DFT results

Calculations on Nb2CoS4 (Pc) with r2SCAN+rVV10 yield a volumetric mass density of 4.93 g/cm³, a cohesive energy E_c of 5.52 eV/atom and a D(E_F) of 0.207 per eV per atom.

With PBEsol, we obtain for V2BaAs2 (I4/mmm) a magnetic moment of 0.00 μ_B/atom.

Calculations on InHg2CuSe4 (Cm) with r2SCAN+rVV10 yield a formation energy of -0.36 eV/atom.

In the lab, AlCl3 (C2/m) shows a volume of 22.09 Å³/atom (diffraction). Calculations on AlCl3 (C2/m) with r2SCAN+D4 yield a mean atomic volume of 22.4 Å³/atom.

With r2SCAN, we obtain for Be3Ni (P6_3/mmc) a mean atomic volume of 8.3 Å³/atom.

Calculations on Al3Pd2Gd (P6/mmm) with PBE yield a volumetric mass density of 6.95 g/cm³, a cohesive energy E_c of 4.41 eV/atom and a D(E_F) of 0.44 per eV per atom.

Calculations on SrGa2N2 (P63/mmc) with r2SCAN yield a volumetric mass density of 5.91 g/cm³, an E_compound − E_competing phases of 127 meV per atom and a cohesive energy E_c of 3.99 eV/atom.

With PBE, we obtain for LiSr2Be2N3 (C2/c) a mean atomic volume of 13.8 Å³/atom.

With HSE06, we obtain for MgK4Te3O12 (P1) a calculated minimum direct energy gap of 3.13 eV.

With a Pourbaix diagram (r2SCAN, with tabulated energies of ions and oxides), we obtain for gersdorffite (NiAsS) (P2_13) an atomic fraction lost to dissolution or gas evolution at pH 0 and 0 V (excluding O and H) of 100 %, a volume of oxygen-bearing solid decomposition products relative to the original volume at 0 V and pH 0 of 0.0 and an aqueous decomposition free energy ΔG_pbx at 0 V and pH 0 of 0.24 eV/atom.

With r2SCAN, we obtain for KNiPO4·H2O (Pmn2_1) a formation energy of -1.83 eV/atom.

Calculations on PCl5 (I4/m) with r2SCAN+D4 yield a mean atomic volume of 25.1 Å³/atom.

With r2SCAN+U, we obtain for TiNi4GeO8 (F-43m) a calculated minimum direct energy gap of 3.13 eV.

Calculations on BeEuSbO5 (C2/c) with r2SCAN yield a formation energy of -2.43 eV/atom.

In the lab, SnO2 (rutile, P42/mnm) shows a formation enthalpy of -138.8 kcal/mol. Calculations on SnO2 (P42/nmc) with optB86b-vdW yield a formation energy of -1.66 eV/atom.

With r2SCAN, we obtain for VTl3O4 (Imm2) a mean atomic volume of 19.7 Å³/atom.

With PBE, we obtain for YSbF8 (P4_2/mmc) a formation energy of -2.97 eV/atom.

Calculations on Be2TeSe (I-42d) with diffusion Monte Carlo on cohesion (with LDA's fixed nodes) yield a DMC cohesive energy of 3.67 eV/atom.

With r2SCAN+rVV10, we obtain for RbAlMoI7 (C2/m) a formation energy of -0.81 eV/atom.

Calculations on rock-salt LiBr with r2SCAN+rVV10 yield a magnetic moment of 0.00 μ_B/atom.

Calculations on TcAsP3 (P-1) with r2SCAN yield a formation energy of -0.39 eV/atom.

With HSE06, we obtain for CaAg2SiS4 (I-42m) a calculated E_g of 1.37 eV.

Calculations on CrP2 (C2/m) with r2SCAN yield a volumetric mass density of 5.04 g/cm³, an E_compound − E_competing phases of 79 meV per atom, a cohesive energy E_c of 3.77 eV/atom and a D(E_F) of 0.20 per eV per atom.

Calculations on Al2LiB6 (R-3m) with PBE yield a compression modulus of 175 GPa.